First-principles data

Formula, Symmetry, Case, observed, Theory, Cell volume per atom [A^3/atom]
zinc-blende gallium mononitride, -, -, GaN (P63mc): volume = 11.52 Å³/atom (diffraction), DFT (LDA), 11.1
Ga₈P₃As₂Sb₃, "Pm, monoclinic", -, -, DFT-PBE, 24.8
Ga₂InSc₃N₆, "Cm, monoclinic", -1.5% biaxial strain in the (001) plane, -, DFT-PBEsol, 10.6
spinel cadmium selenochromite, "Fd3̄m, cubic", -, volume = 22.12 Å³/atom (diffraction), PET-OMat-S (machine-learned potential), 22.9
wurtzite zinc(II) sulfide, "P6₃mc, hexagonal", -, volume = 19.81 Å³/atom (diffraction), PET-OMat-S (machine-learned potential), 20.2
4H-copper, "P6₃/mmc, hexagonal", -, Cu (Fm-3m): volume = 11.81 Å³/atom (diffraction), DFT-PBE, 11.9
ordered GaAs₀.₈Sb₀.₂, "R3m, rhombohedral", -, -, MACE-MPA-0 (machine-learned potential), 24.8
Zn₅Cd₂MgSe₈, "P3m1, trigonal", -, -, SevenNet-0 (machine-learned potential), 25.6
W (wolfram), -, -4.5% biaxial strain in the (001) plane, "unstrained W (Im-3m): volume = 15.85 Å³/atom (298 K, diffraction)", DFT-PBE, 15.3
ScCsRb₂F₆, "I4/m, tetragonal", -, -, DFT-PBEsol, 20.2
AlGa₃NAs₃, "Cm, monoclinic", -, -, PET-OMAD-S (machine-learned potential), 19.3
GaSrGeH, "P3m1, trigonal", -, -, DFT-PBEsol, 18.8